Computed values

## monoclinic AgNOF<sub>4</sub> in #14, compare: mixture
DFT-LDA results
V<sub>0</sub> (LDA): 12.97 Å³ per atom
E<sub>f</sub> (LDA): -1.029 eV atom⁻¹

## trigonal CaBe<sub>2</sub>P<sub>2</sub> in #164, compare: elements
DFT-LDA results
V<sub>0</sub> (LDA): 15.15 Å³ per atom
E<sub>f</sub> (LDA): -0.797 eV atom⁻¹

## AlPO4 in I4/m, compare: structure
DFT-LDA results
V<sub>0</sub> (LDA): 12.61 Å³ per atom
E<sub>f</sub> (LDA): -2.685 eV atom⁻¹
expt.: AlPO4 (P3121): volume 12.86 Å³/atom (diffraction); AlPO4 (hexagonal, P3121): formation enthalpy -1734 kJ/mol (298.15 K)

## tetragonal NbPt<sub>3</sub>Si in #129, compare: mixture
DFT-LDA results
V<sub>0</sub> (LDA): 15.20 Å³ per atom
E<sub>f</sub> (LDA): -0.752 eV atom⁻¹

## monoclinic Ba<sub>3</sub>FeTiN<sub>4</sub> in #15, compare: mixture
DFT-LDA results
V<sub>0</sub> (LDA): 18.22 Å³ per atom
E<sub>f</sub> (LDA): -1.140 eV atom⁻¹
LDA max. site moment: 1.38 Bohr magnetons

## cubic Fe<sub>2</sub>TaSi in #225, compare: mixture
DFT-LDA results
V<sub>0</sub> (LDA): 11.78 Å³ per atom
E<sub>f</sub> (LDA): -0.472 eV atom⁻¹
LDA max. site moment: 0.69 Bohr magnetons

## tetragonal Tl<sub>2</sub>RaGeTe<sub>4</sub> in #114, compare: mixture
DFT-LDA results
V<sub>0</sub> (LDA): 32.70 Å³ per atom
E<sub>f</sub> (LDA): -0.537 eV atom⁻¹

## BaRh2Si2 in I4/mmm, compare: structure
DFT-LDA results
V<sub>0</sub> (LDA): 19.22 Å³ per atom
E<sub>f</sub> (LDA): -0.908 eV atom⁻¹